compound & symmetry & case & theory & remark & result & measured \\
\hline
ordered In1.5Al0.5Te3 & R3, No. 146 & - & MACE-MPA-0 (machine-learned potential) & - & average volume per atom 31.4 Å^3/atom & - \\
SnGe2Si5 & P-42m & +2% uniaxial strain along [001], other dimensions held & SG4 & doubtful: the gap is so narrow that the bands may be crossed or inverted & calculated electronic band gap 0.06 eV & - \\
GeZr2C3 & P3m1, No. 156 & - & r2SCAN-L & - & average volume per atom 15.1 Å^3/atom & - \\
ZrSn2S3Se3 & R3, No. 146 & - & rVV10 & - & directional harmonic mean hole mass ⟨1/mh*⟩⁻¹ 0.720 m_0 & - \\
ZnSnAs2 & R3m, No. 160 & - & DFT (LDA) & doubtful: it includes the strain energy of another functional's geometry & E_f -0.11 eV atom⁻¹ & ZnSnAs2 (I-42d): formation enthalpy -58.6 kJ/mol, or -0.152 eV/atom \\
Ni3Sn & I4/mmm, No. 139 & - & PET-OMat-S (machine-learned potential) & - & average volume per atom 12.9 Å^3/atom & Ni3Sn (Fm-3m): volume 13.37 Å³/atom (diffraction) \\
Y3Ru2In & P4/mmm & - & DFT-HSE06 & - & calculated electronic band gap 0.00 eV & - \\
Hg2Be2SSe3 & P3m1, No. 156 & - & DFT-PBEsol & doubtful: the gap is so narrow that the bands may be crossed or inverted & calculated electronic band gap 0.07 eV & - \\
Lu2CN2O2 & P63/mmc, No. 194 & - & DFT-PBEsol & without LO-TO splitting & highest phonon wavenumber at q = 0 (without LO–TO splitting) 2230 cm⁻¹ & - \\
NiAu & P4/nmm & - & DFT-HSE06 & doubtful: the cell isn't fully relaxed & average volume per atom 14.9 Å^3/atom & - \\
LaSeF & P63mc, No. 186 & - & SCAN & - & directional harmonic mean hole mass ⟨1/mh*⟩⁻¹ 2.024 m_0 & - \\
Ba2MgS2Br2 & I4/mmm, No. 139 & +2% biaxial strain in the (100) plane, other dimensions held & DFT-PBEsol & without LO-TO splitting & highest phonon wavenumber at q = 0 (without LO–TO splitting) 380 cm⁻¹ & - \\
wurtzite HgSe & - & - & DFT-r2SCAN & - & E_f -0.25 eV atom⁻¹ & HgSe (F-43m): formation enthalpy -59.5 kJ/mol (298 K) \\
Sr2P2O7 & C2/m, No. 12 & +3.38% shear strain between [001] and [010] & DFT-PBEsol & without LO-TO splitting & highest phonon wavenumber at q = 0 (without LO–TO splitting) 1077 cm⁻¹ & - \\
CuAlSe2 & P42/m & - & DFT-r2SCAN & - & K0 13 GPa & CuAlSe2 (chalcopyrite, I-42d): bulk modulus 84 GPa \\
Rh3Zn2Sb & P-3m1, No. 164 & +2% uniaxial strain along [11-20] & DFT-r2SCAN & - & calculated electronic band gap 0.00 eV & - \\
ScAgSe2 & P-3m1, No. 164 & - & DFT (LDA) & - & average volume per atom 20.1 Å^3/atom & - \\
monoclinic NiWO4 & - & -0.75% biaxial strain in the (010) plane & DFT-HSE06 & not the ground state; without LO-TO splitting & highest phonon wavenumber at q = 0 (without LO–TO splitting) 922 cm⁻¹ & unstrained NiWO4 (wolframite, monoclinic, P2/c): highest zone-centre phonon 891 cm⁻¹ (powder, Raman) \\
HfSi3CGe3 & Pmm2, No. 25 & - & HSEsol & - & average volume per atom 19.2 Å^3/atom & - \\
Mo2TaNbC4 & Pmmm, No. 47 & - & PET-OMAD-S (machine-learned potential) & - & average volume per atom 10.6 Å^3/atom & - \\
MgZn4Se2Te3 & I-4m2 & +2.4% uniaxial strain along [001] & DFT-r2SCAN & - & average volume per atom 27.1 Å^3/atom & - \\
IrSi & P4/nmm, No. 129 & - & DFT (LDA) & - & average volume per atom 13.5 Å^3/atom & IrSi (Pnma): volume 13.99 Å³/atom (diffraction) \\
Ag & R-3m & - & DFT-PBEsol & - & volumetric mass density 10.74 g/cm³; average nearest-neighbor distance 2.865 Å; a-axis lattice constant 2.869 Å; c 21.05 Å; avg. NN distance at the Ag site (12 neighbors) 2.868 Å & Ag (cubic, Fm-3m): density 10.49 g/cm³ \\
InAlB2P4 & Pmm2 & - & PET-OMat-S (machine-learned potential) & - & average volume per atom 17.0 Å^3/atom & - \\
HfNi2Si2 & I4/mmm, No. 139 & +1% uniaxial strain along [001] & DFT-r2SCAN & - & a-axis lattice constant 3.710 Å; c 9.717 Å; volumetric mass density 8.744 g/cm³; average nearest-neighbor distance 2.374 Å; min. Hf–1NN distance 2.866 Å; maximum first-shell bond length around hafnium 3.056 Å & - \\
Ga4Al2Sb3As3 & P-4m2, No. 115 & - & DFT-r2SCAN & - & directional harmonic mean hole mass ⟨1/mh*⟩⁻¹ 0.118 m_0 & - \\
Sn4S6TeSe & Cm & - & optB86b-vdW & - & density of states N(E) averaged over approximately EF ± 0.4 eV 0.102 states/eV per atom & - \\
ordered Si0.75Ge0.25 & Fm-3m, No. 225 & on the lattice of Ga3Ge & DFT-r2SCAN & doubtful: the k-mesh, or the interpolation on it, may be too coarse & density of states N(E) averaged over approximately EF ± 0.2 eV 0.444 states/eV per atom; mean Fermi velocity ⟨vF⟩ 14.30 10⁵ m/s & - \\
MgY3N & Pm-3m, No. 221 & +1.5% biaxial strain in the (001) plane & PET-OMAD-S (machine-learned potential) & - & energy relative to the unstrained structure 4.251 meV atom⁻¹; direction-averaged in-plane stress σip (positive for tension) 1.974 GPa & - \\
Ba2Zn4AlGaCd2 & Amm2 & - & BEEF-vdW & - & density of states N(E) averaged over approximately EF ± 0.2 eV 0.535 states/eV per atom & - \\
Y2Sc2Sn2N & I4/mmm & - & BEEF-vdW & - & density of states N(E) averaged over approximately EF ± 0.2 eV 0.906 states/eV per atom & - \\
Zn4Hg2Se4TeS & Cm, No. 8 & - & PET-MAD-S 1.6 (machine-learned potential) & without LO-TO splitting & highest phonon wavenumber at q = 0 (without LO–TO splitting) 261 cm⁻¹ & - \\